DFT results

Formula & Space group & Case & Functional & Remark & Result & experimental value \\
\hline
ZnO & P3m1 & +1.2% biaxial strain in the (0001) plane & r2SCAN meta-GGA & - & conduction-band effective mass 0.18 m_e & unstrained ZnO (P63mc): electron mass 0.28 m_e (density-of-states) \\
Hf3Pt2NiGe3 & P3m1 & - & r2SCAN meta-GGA & - & conduction-band effective mass 1.00 m_e & - \\
TiZnCu$_{2}$S$_{2}$Se$_{2}$ & Ama2 & - & HSE06 hybrid DFT & - & magnetic moment 0.04 μ_B/atom & - \\
AlGa$_{2}$In$_{4}$As$_{7}$ & C2 & - & GGA-PBEsol & - & volume per atom 25.7 A^3/atom & - \\
In$_{3}$Gd$_{3}$Si & Imm2 & - & mBEEF & - & magnetic moment 3.31 μ_B/atom & - \\
B$_{3}$Al$_{5}$Sb$_{7}$As & R3m & - & PET-MAD-S 1.6+D3(BJ) (machine-learned potential) & - & lowest Γ-point phonon frequency excluding acoustic modes (imaginary reported as negative) 29.55 1/cm & - \\
Zr$_{4}$P$_{3}$O & Cmmm & [001]–[010] shear strain: +1.2% & GGA-PBEsol & - & D(E) averaged from about 0.2 eV below to about 0.2 eV above E$_{F}$ 0.515 states/eV per atom; energy relative to the unstrained structure 0.354 meV per atom; shearing stress (τ) 0.592 GPa & - \\
stannite Cu2ZnGeSe4 & I-42m & +3% uniaxial strain along [110] & GAM & - & energy relative to the unstrained structure 4.000 meV per atom; uniaxial stress σ (positive in tension) 1.846 GPa & - \\
InPt$_{2}$Np$_{2}$ & P4/mbm & - & GGA-PBEsol & not the ground state & formation energy -0.27 eV atom⁻¹ & - \\
La2NiSb & Pnma & -1% uniaxial strain along [001] & HSEsol & - & calculated E$_{g}$ 0.00 eV & - \\
LaSb & P4/mmm & - & SCAN+rVV10 & - & E − E(Pm$\bar{3}$m) -49.04 meV per atom & - \\
CoZn$_{2}$ & C2/m & - & PET-OMat-S (machine-learned potential) & - & volume per atom 12.9 A^3/atom & - \\
TaVCo3Cu & R3m & - & DFT-LDA & doubtful: it includes the strain energy of another functional's geometry & formation energy -0.08 eV atom⁻¹ & - \\
Cd$_{4}$Mg$_{2}$Se$_{5}$S & P1 & constrained to the Mg$_{2}$Hg$_{4}$Se$_{5}$S lattice & HSE06 hybrid DFT & - & conduction-band effective mass 0.15 m_e & - \\
Al$_{2}$MnV & P4/mmm & - & r2SCAN meta-GGA & doubtful & Debye temperature from elastic wave velocities 585.3 K & - \\
FeMoTi$_{6}$ & I4/mmm & - & PET-OMat-S (machine-learned potential) & - & Voigt–Reuss–Hill shear modulus 36.57 GPa; isotropic Young's modulus in the Voigt–Reuss–Hill (VRH) scheme 99.79 GPa; elastic modulus C$_{11}$ 166.4 GPa; elastic modulus C$_{12}$ 129.3 GPa; elastic modulus C$_{13}$ 84.71 GPa; elastic modulus C$_{33}$ 178.0 GPa & - \\
BaAt$_{2}$ & P$\bar{3}$m1 & - & PET-MAD-S 1.6+D3(BJ) (machine-learned potential) & - & Voigt–Reuss–Hill shear modulus 3.32 GPa; isotropic Young's modulus in the Voigt–Reuss–Hill (VRH) scheme 8.82 GPa; elastic modulus C$_{11}$ 14.40 GPa; elastic modulus C$_{12}$ 6.75 GPa; elastic modulus C$_{13}$ 6.43 GPa; elastic modulus C$_{33}$ 10.48 GPa & - \\
PdHf & P4/nmm & - & DFT-LDA & - & calculated E$_{g}$ 0.00 eV & - \\
Y2Co5P2 & P4/mmm & +1.5% biaxial strain in the (001) plane & GGA-PBEsol & - & volume per atom 13.7 A^3/atom & - \\
PbTl$_{2}$HgBr$_{4}$ & C2/m & -1.5% equibiaxial strain in (100), other strain components zero & WC & - & calculated E$_{g}$ 1.57 eV & - \\
Zn$_{4}$HgCdTe$_{6}$ & P3m1 & - & B1WC & - & calculated E$_{g}$ 1.20 eV & - \\
Cu$_{2}$SrSiS$_{4}$ & P$\bar{4}$2c & pressure: 3 GPa & r2SCAN meta-GGA & - & hole effective mass (harmonic mean over directions) 1.445 m_e & - \\
Pb$_{4}$SbAsBr$_{2}$ & I$\bar{4}$m2 & - & SOGGA & - & formation energy -0.31 eV atom⁻¹ & - \\
Cu$_{2}$SrO$_{3}$ & Pmmn & -3% strain applied along the [001] axis & HSE06 hybrid DFT & - & D(E) averaged from about 0.4 eV below to about 0.4 eV above E$_{F}$ 0.203 states/eV per atom & - \\
IrPtGeSi & Pm & under biaxial strain of -0.75% in the (010) plane & r2SCAN meta-GGA & - & volume per atom 15.2 A^3/atom & - \\
BiI & F$\bar{4}$3m & - & PET-OMat-S (machine-learned potential) & doubtful: it includes the strain energy of another functional's geometry & E − E(C2/m) 859.0 meV per atom & - \\
MgTiN2 & P3m1 & - & DD-r2SCANH & - & calculated E$_{g}$ (direct) 2.919 eV & - \\
YbPt & Pm-3m & +2.4% biaxial strain in the (111) plane & HSE06 hybrid DFT & - & volume per atom 21.9 A^3/atom & unstrained YbPt (Pnma): volume 20.63 Å³/atom (diffraction) \\
Al$_{5}$Pt$_{4}$Ge & Cmmm & constrained to the Ru$_{4}$Al$_{5}$Ge lattice & GGA-PBEsol & - & D(E) averaged from about 0.2 eV below to about 0.2 eV above E$_{F}$ 0.251 states/eV per atom & - \\
Cs$_{2}$SiS$_{3}$ & C2/m & - & HSE06 hybrid DFT & - & conduction-band effective mass 1.38 m_e & - \\
Ca$_{5}$P$_{8}$ & C2/m & +2% equibiaxial strain in (001), other strain components zero & MVS & - & hole effective mass (harmonic mean over directions) 0.772 m_e & - \\
RuO$_{2}$ & C2/m & under biaxial strain of -0.5% in the (001) plane & GFN1-xTB (tight binding) & - & energy relative to the unstrained structure 0.292 meV per atom; average in-plane stress (tensile positive) -0.989 GPa & - \\